Simulation summary

Calculations on Na2CaMgAs2 [P-4m2] with DFT-PBEsol yield a frequency of the lowest Γ-point optical mode (negative values denote imaginary frequencies) of 30.77 cm-1.
Calculations on TiSrO₃ [#11] with r2SCAN+rVV10 yield a computed electronic band gap of 4.49 eV. In the lab, TiSrO3 (perovskite, Pm-3m) shows a band gap of 3.3 eV.
With DFT (LDA), we obtain for Ba₄O₃ [#215] ((111) biaxial strain, ε = +1.2%) a cell volume per atom of 29.9 Å³ per atom.
Calculations on B1 LaSe with DFT-PBEsol yield a bulk modulus B_0 of 78 GPa. Measurements on it find a bulk modulus of 74 GPa.
Calculations on Cu₂RhTa [#139] with WC yield a density of electronic states g(E) within roughly 0.2 eV on either side of the Fermi level of 0.612 states/eV per atom and a ⟨v_F⟩ of 3.657 10⁵ m/s.
With optB86b-vdW, we obtain for Zn₂MgO₃ [#44] a cell volume per atom of 12.0 Å³ per atom.
With LDA+U, we obtain for MnPd2PtO6 [Cmmm] a magnetization M of 0.47 μ_B/atom.
Calculations on InIr₂Ta [#225] with DFT (LDA) yield a computed electronic band gap of 0.00 eV.
Calculations on Pt₂Zr₄CN [#164] with DFT-r2SCAN yield an E_form of -1.12 eV/atom.
With DFT-r2SCAN, we obtain for V₂Ca₂O₇ [#12] a Debye temperature from elastic wave velocities of 443.0 K.
Calculations on Al₄Ir₅Mo [#123] with DFT-PBEsol (remark: without LO-TO splitting) yield an ω_max(Γ) of 450 cm-1.
Calculations on WC-type VN [P-6m2] with AM05 yield a cell volume per atom of 8.3 Å³ per atom. As measured, VN (Fm-3m) has a volume of 8.79 Å³/atom (diffraction).
Calculations on ZnBeTe₂ [#26] with DFT-r2SCAN yield a static dielectric constant of 9.2.
Calculations on PbGe₈Si₃ [#156] with DFT-r2SCAN yield a mass density of 5.166 g/cm^3, an average nearest-neighbor distance of 2.446 Å, a lattice parameter along the a axis of 4.022 Å, a unit-cell parameter c of 20.02 Å and an average Pb-site bond length (4 nearest neighbors) of 2.607 Å.
Calculations on I8BrCl3 [P1] with DFT (LDA) yield a computed electronic band gap of 1.33 eV.
With DD-RSH-CAM, we obtain for Zn₃MgS₄ [#215] a computed electronic band gap of 4.31 eV. When Zn0.75Mg0.25S (alloy, P63mc) is measured, the band gap is 3.95 eV (film, 300 K, optical transmission).
Calculations on delafossite CoPtO₂ with DFT-PBEsol yield a density of electronic states g(E) within roughly 0.2 eV on either side of the Fermi level of 0.176 states/eV per atom, a ⟨v_F⟩ of 6.277 10⁵ m/s, an intraband plasma frequency ω_p (isotropic average) of 4.610 eV, an unscreened plasma energy in the basal plane of 5.645 eV, a ⟨ρλ⟩ (orientational average) of 20.86 10⁻¹⁶ Ω m² and an in-plane ρλ product of 13.91 10⁻¹⁶ Ω m².
Calculations on Al2SSe2 [Cm] with DFT-r2SCAN yield a mass density of 3.367 g/cm^3, an average nearest-neighbor distance of 2.326 Å, a lattice parameter along the a axis of 12.72 Å, a b lattice parameter of 3.770 Å, a unit-cell parameter c of 5.535 Å and a conventional unit cell angle β of 115.0 °.
Calculations on NaMg2Cd2P3 [R-3m] with DFT (LDA) yield an orientationally averaged effective hole mass (harmonic average) of 0.143 mₑ.
With CHGNet 0.3.0 (machine-learned potential), we obtain for Cu₄TiAgPt₄ [#47] ((100) biaxial strain, ε = -3%) (remark: without LO-TO splitting) an ω_max(Γ) of 214 cm-1.
Calculations on InAl5N6 [P31m] with DFT-PBEsol yield an E_form of -1.21 eV/atom.
With DFT-HSE06, we obtain for Ti2Mo2N3 [I4/mmm] a frequency of the lowest Γ-point optical mode (negative values denote imaginary frequencies) of 94.21 cm-1.
With DFT-r2SCAN, we obtain for Cu ((110) biaxial strain, ε = +0.5%) an electron-phonon coupling strength λ of 0.128 and an electron mean free path λ (300 K) of 40.08 nm. When unstrained Cu (Fm-3m) is measured, the electron–phonon coupling constant is 0.08 (femtosecond pump-probe reflectivity).
With MN12-SX, we obtain for ZnAg₂Au [#123] a density of electronic states g(E) within roughly 0.2 eV on either side of the Fermi level of 0.232 states/eV per atom and a ⟨v_F⟩ of 13.60 10⁵ m/s.
Calculations on Ga₄NP₂Sb [#115] with PBEsol+D3 (remark: doubtful: it includes the strain energy of another functional's geometry) yield an E_form of -0.16 eV/atom.
With HISS+SOC, we obtain for YZnCa₂ [#99] a density of electronic states g(E) within roughly 0.2 eV on either side of the Fermi level of 0.881 states/eV per atom and a ⟨v_F⟩ of 2.891 10⁵ m/s.
Calculations on CsBrF₆ [#166] ((112̄0) biaxial strain, ε = +2.25%) with HISS+SOC (remark: without LO-TO splitting) yield an ω_max(Γ) of 620 cm-1. Measurements on unstrained CsBrF6 (R-3) find a highest zone-centre phonon of 562 cm⁻¹ (powder, Raman).
With B1WC, we obtain for delafossite AlAgO₂ [#166] a cell volume per atom of 10.8 Å³ per atom. Measurements on AlAgO2 (P63/mmc) find a volume of 11.09 Å³/atom (diffraction).
Calculations on Al₄BAs₅ [#160] with PET-MAD-S 1.6 (machine-learned potential) yield a shear modulus (VRH average) of 45.73 GPa, a modulus of elasticity (Hill average) of 114.0 GPa, a C11 of 135.8 GPa, a C12 of 43.49 GPa, a C13 of 36.93 GPa and a C33 of 171.0 GPa.
Calculations on AgPtCa₆ [#38] (under uniaxial strain of +0.75% in the [010] direction) with DFT-r2SCAN yield a lattice parameter along the a axis of 9.541 Å, a b lattice parameter of 4.200 Å, a unit-cell parameter c of 12.96 Å, a mass density of 3.474 g/cm^3, an average nearest-neighbor distance of 3.063 Å and a shortest Ag nearest-neighbour distance of 3.132 Å.
Calculations on TiNbRu4Rh2Al4 [C2/m] with HISS yield a cell volume per atom of 13.6 Å³ per atom.
With rVV10, we obtain for PbSn₂GeSe₂Te₂ [#6] ((001) biaxial strain, ε = +0.8%) a frequency of the lowest Γ-point optical mode (negative values denote imaginary frequencies) of 18.24 cm-1.